DFT results

Compound  Symmetry  Case  Method  Remark  Result  measured
β-Bi₂O₃  -  -  PBEsol  -  lattice constant a 7.770 Å; lattice constant c 5.550 Å; density 9.237 g/cm³; mean distance to the nearest neighbour 2.136 Å; shortest distance between two atoms 2.126 Å  a = 7.73, c = 5.659 Å (diffraction), density 9.14 g/cm³ (β, tetragonal)
(101̄0)-oriented hcp Ni surface  P6₃/mmc  8.5 Å film  vdW-DF-cx  -  work function 4.83 eV  Ni (Fm-3m): work function 5 eV (approximate, surface before oxidation)
(1 1 0)-oriented Nowotny–Juza ZnLiP surface  -  10.2 Å film  PBE  -  surface energy 0.59 J/m2  -
MoS₂  -  neutral antisite molybdenum on the sulfur sublattice (Mo_S) in a sheet, 36-atom cell  r²SCAN  doubtful  electron affinity 4.50 eV  -
cubic ordered Mg₀.₇₅Zn₀.₂₅S  Pm3̄m  -  HSE03  -  computed widest gap near the Fermi level 0.996 eV; computed gap between filled and empty levels 0.996 eV  -
anatase HfO₂  -  neutral oxygen monovacancy (V_O), 30-atom cell, Hf-rich  MACE-MPA-0 (machine-learned potential)  -  formation energy 0.30 eV  -
(0 1 0)-oriented monoclinic BiSbSeTe₂ surface  Cm  4.3 Å film  TPSS  -  ionization energy 4.80 eV  -
Mg3SbAs  Cmme  -  PET-OMat-S (machine-learned potential)  doubtful: the cell and its end members may not have kept one structure  energy of mixing from Mg3As2 and Mg3Sb2 in the Pn-3m structure -1.245 meV/atom  -
(112̄0)-oriented trigonal ordered Mg₀.₅Zn₀.₅O surface  P3m1  4.9 Å film  PBE+D3  -  electron affinity 3.41 eV  -
(1 0 0)-oriented tetragonal AgInTe₂ surface  P4̄2₁m  11.0 Å film  PBE  -  surface energy 0.11 J/m2  -
tetragonal Li₃Si₂  P4/mbm  -  PBE  doubtful: it includes the strain energy of another functional's geometry  formation energy -0.16 eV/atom  -
trigonal Al₃Ga₃PSb₅  P3m1  zinc substituting for aluminum (Zn_Al) (site 2 of 3), 1 in 9  LDA  -  lattice constant a 4.226 Å; lattice constant c 20.74 Å; mean distance from the doped site to its 4 nearest neighbours 2.562 Å; change in volume per atom -0.589 %  -
TiCo6Si3Ge3  P3m1  -  PBE  -  volume 12.4 Å³/atom  -
(112̄0)-oriented rhombohedral Al₂NP surface  R3m  6.9 Å film  RPBE  -  ionization energy 5.22 eV  -
(1 0 0)-oriented tetragonal Al₃P₂As surface  I4̄m2  7.9 Å film  PBE  -  mean distance to the nearest neighbour 2.372 Å; distance between the film's outermost nuclei 6.429 Å; shortest distance between two atoms 2.347 Å  -
In2AlNP2  P3m1  -  RPBE  doubtful: it includes the strain energy of another functional's geometry  formation energy -0.08 eV/atom  -
O'3-NiNaO₂  -  -  r²SCAN  -  largest spin moment on one atom 0.847 μB  ordered moment 1 μB (monoclinic Jahn-Teller distorted layered structure, powder, for Ni, neutron diffraction)
monoclinic ZrHf₂STe₃Se₂  Cm  -  r2SCAN+rVV10  doubtful: it includes the strain energy of another functional's geometry  formation energy -1.32 eV/atom  -
monoclinic ZrHf₅N₆  P2/m  neutral nitrogen self-interstitial (Nᵢ), 24-atom cell  PBEsol  -  largest shift of a host atom 0.280 Å  -
(1 1 0)-oriented B2 RuTi surface  Pm3̄m  13.1 Å film  PBEsol  -  density of states within about 0.2 eV of the Fermi level 0.639 states/eV per atom  -
monoclinic SnSi₅C₆  Cm  -  r²SCAN  -  lattice constant a 16.45 Å; lattice constant b 3.159 Å; lattice constant c 5.485 Å  -
cubic NbTiSr₂O₆  Fm3̄m  neutral oxygen monovacancy (V_O), 30-atom cell, from the pure elements  SevenNet-0 (machine-learned potential)  -  formation energy 5.71 eV  -
tetragonal Ru₄NbTaTi₂  P4/mmm  neutral antisite niobium on the ruthenium sublattice (Nb_Ru), 32-atom cell, from the pure elements  PET-OMat-S (machine-learned potential)  -  formation energy -0.06 eV  -
TaW3  Fm-3m  -  PBEsol  -  density of states within about 0.4 eV of the Fermi level 0.395 states/eV per atom  -
SnPb2SeTe2  P-3m1  (11-20) surface, 8.9 Å film  r²SCAN  -  ionization energy 4.66 eV  -
monoclinic GeSiCSn  Pm  -  r²SCAN  -  lattice constant a 6.510 Å; lattice constant b 3.691 Å; lattice constant c 9.141 Å; β of the conventional cell 90.30 °  -
hexagonal Pt₅La  P6/mmm  barium substituting for lanthanum (Ba_La), 1 in 6  PBE  doubtful: it includes the strain energy of another functional's geometry  substitution energy 1.51 eV  -
rhombohedral GeC  R3̄m  -  HSEsol  -  computed band gap 1.11 eV  -
rock-salt PbSe  Fm3̄m  neutral selenium monovacancy (V_Se), 32-atom cell  PBEsol  doubtful: the moment doesn't fit the electron count, so bands are partly filled on this k-mesh  net spin moment of the cell 0.750 μB; largest spin moment on one atom 0.116 μB  -
TaMoS2Te2  Cm  sheet, 2 layers  PBE+D3(BJ)  -  mean distance to the nearest neighbour 2.531 Å; height between the outermost atoms 10.33 Å; mean spacing of the layers 6.767 Å  -
(0 0 1)-oriented cubic HfOS surface  P2₁3  11.3 Å film  PBE0@PBE  -  ionization energy 6.20 eV  -
(112̄0)-oriented rhombohedral ordered AgCl₀.₅Br₀.₅ surface  R3̄m  5.9 Å film  PBE+D3(BJ)  -  electron affinity 4.53 eV  -